Simulation summary

| crystal | symmetry | case | method | theoretical band gap [eV] | observed |
|---|---|---|---|---|---|
| GaBNP | C2/m | - | HSE03 | 1.89 | - |
| C4H12Br6O4Ta2 | P-1 | at 1.5 GPa | HSE06+D3(BJ) | 3.57 | - |
| Ni₃PtFe₃Mn | Imm2 | (001) biaxial strain, ε_∥ = +1%, ε_⊥ = 0 | GGA-PBEsol | 0.00 | - |
| anatase titanium dioxide | - | shear strain of +1.5% between the [001] and [110] directions | HSE | 3.70 | unstrained TiO2 (I41/amd): band gap 3.4 eV |
| Sn₃CdO₄ | I4mm | - | DFT-LDA | 0.34 | - |
| SnTiPb₂O₆ | Pmm2 | lattice fixed to that of Ba₂TiSnO₆ | B3LYP+SOC | 3.64 | - |
| Zn₃Au₄Mn | I4/mmm | - | r²SCAN | 0.00 | - |
| C28H18N6 | P-1 | - | rVV10 | 0.17 | - |
| Nb3Mo5 | Imm2 | - | HSE | 0.00 | - |
| titanium diselenide | P6₃mc | -3% biaxial strain parallel to (0001) | HSE06+D3(BJ) | 0.00 | unstrained TiSe2 (1T, normal state (1x1x1), P-3m1): band gap 0.08 eV (300 K, ARPES) |
| SnHfSr₂S₆ | P4mm | - | HSE | 0.00 | - |
| CrNbHfN₃ | C2 | - | HSE | 0.00 | - |
| Ca8Co | Fm-3m | +0.75% uniaxial strain along [110] | r²SCAN | 0.00 | - |
| C₂Cl₄N₃P | Cmcm | 2 GPa | r2SCAN+D3(BJ) | 3.79 | - |
| NaCu2VS4 | P-42m | +2.4% uniaxial strain along [110], other dimensions held | HSE | 1.97 | - |
| CsRb3Pb2Sn2 | Pm | - | HSE | 0.00 | - |
| barium chromate | I4₁/a | -1.5% [100] uniaxial strain | DD-RSH-CAM | 5.55 | unstrained BaCrO4 (Pnma): optical gap 2.63 eV (at an unstated temperature) |
| Al₂Rb₂As₂O | C2/m | - | HSE | 2.62 | - |
| ordered Hf₁.₅Ti₀.₅BiAs | P3m1 | - | PBEsol+DMFT | 0.00 | - |
| HfCsI₃ | P6₃/mmc | - | HSE | 0.00 | - |
| SnIrCuSe₄ | Imma | - | DFT-LDA | 0.25 | - |
| chalcopyrite zinc tin arsenide | - | (001) biaxial strain, ε_∥ = +1.5%, ε_⊥ = 0 | HSEsol | 0.39 | unstrained ZnSnAs2 (chalcopyrite, I-42d): band gap 0.73 eV (300 K) |
| indium fluoride | R3̄c | (0001) biaxial strain, ε_∥ = +1.5%, ε_⊥ = 0 | PBE0@PBE | 7.05 | unstrained InF3 (R-3c): band gap 8.2 eV |
| InAcOSe₂ | P4/nmm | - | GGA-PBEsol | 0.80 | - |
| ordered In₀.₈Al₀.₂P₀.₆Sb₀.₂As₀.₂ | Cc | P1 atomic arrangement with 100% mixed pairs | HSE | 1.17 | - |
| Pb2ZnWO6 | I4/m | at 3 GPa | HSE | 3.43 | - |
| monoclinic AgCNS | - | -1% biaxial strain parallel to (100) | HSE | 3.50 | AgCNS (C2/c): band gap 3.4 eV (powder, nanostructure, diffuse reflectance) |
| ordered BaCaZnAs₀.₅P₀.₅Bi | Cm | - | MN12-SX | 0.85 | - |
| Ti2NbVSi4 | Pmmm | - | HSE | 0.00 | - |
| fluorite-type In₂Au | - | - | HISS | 0.00 | band gap 0 eV (a metal, no gap) |
| NbHf₄S₈Te₂ | P3m1 | - | r2SCAN+rVV10 | 0.00 | - |
| Pd₃MnZr₄ | P4/mmm | - | HISS | 0.00 | - |